First-principles data

| Formula | Space group | Method | Remark | Average volume per atom [A^3/atom] | experiment |
|---|---|---|---|---|---|
| Cu4 Nb1 Ti1 | Amm2, no. 38 | PET-OMAD-S (machine-learned potential) | - | 13.2 | - |
| Au3 K3 Sb2 | R-3m, no. 166 | GGA-PBE | - | 31.8 | volume = 29.83 Å³/atom (diffraction) |
| gamma-copper(I) iodide | F-43m, no. 216 | GGA-PBEsol | - | 26.6 | volume = 27.74 Å³/atom (diffraction) |
| Al1 Ga3 In2 N6 | Cm, no. 8 | PET-OMat-S+D3(BJ) (machine-learned potential) | - | 12.6 | - |
| Co1 Fe4 | R-3m, no. 166 | GGA-PBEsol | doubtful | 9.8 | - |
| AgCoNiAl3 | P3m1 | PET-OMat-S (machine-learned potential) | - | 13.4 | - |
| Ge3 Si2 Sn1 | Cm, no. 8 | GFN1-xTB (tight binding) | - | 24.4 | - |
| C4 Nb1 W3 | Imm2, no. 44 | PET-OMat-S (machine-learned potential) | - | 10.8 | - |
| zirconium cobalt hydride | Cmcm, no. 63 | CHGNet 0.3.0 (machine-learned potential) | - | 8.0 | - |
| Ge1 Pt1 Si1 Zr1 | Pmm2, no. 25 | LDA | - | 16.4 | - |
| SnGeS4 | P2/m | PET-MAD-S 1.6+D3(BJ) (machine-learned potential) | - | 21.3 | - |
| O5 P1 Ta1 | P4/nmm, no. 129 | SevenNet-l3i5+D3(BJ) (machine-learned potential) | - | 12.0 | O5 P1 Ta1 (P21/c): volume = 14.08 Å³/atom (diffraction) |
| Ir3Te2Se4 | Cm | GGA-PBEsol | - | 20.4 | - |
| Fe1 Ni1 | Pmma, no. 51 | GGA-PBEsol | - | 10.9 | Fe1 Ni1 (P4/mmm): volume = 11.49 Å³/atom (diffraction) |
| Sc2TaNbO8 | Cm | MACE-MPA-0+D3(BJ) (machine-learned potential) | - | 13.9 | - |
| Hf1 S4 Sn1 | Imma, no. 74 | PET-MAD-S 1.6+D3(BJ) (machine-learned potential) | - | 22.9 | - |
| Gd1 Ge2 Y1 | Amm2, no. 38 | GGA-PBEsol | - | 22.3 | - |
| ordered Sn0.5Ge0.5O2 | P2, no. 3 | GGA-PBE | - | 17.1 | - |
| Mg3 O3 S1 Zn1 | Amm2, no. 38 | BLYP+D3 | - | 11.8 | - |
| In1 Na1 | Fd-3m, no. 227 | LDA | - | 23.1 | volume = 24.63 Å³/atom (diffraction) |
| Ge1 I2 La1 Y1 | P2/m, no. 10 | r²SCAN+rVV10 | - | 35.0 | - |
| IrWO5 | Amm2 | GGA-PBEsol | - | 13.1 | - |
| ZrHfN2 | P4/mmm | GGA-PBEsol | - | 11.6 | - |
| Ge2 S3 Sb2 Se2 | Cm, no. 8 | GGA-PBE | - | 25.8 | - |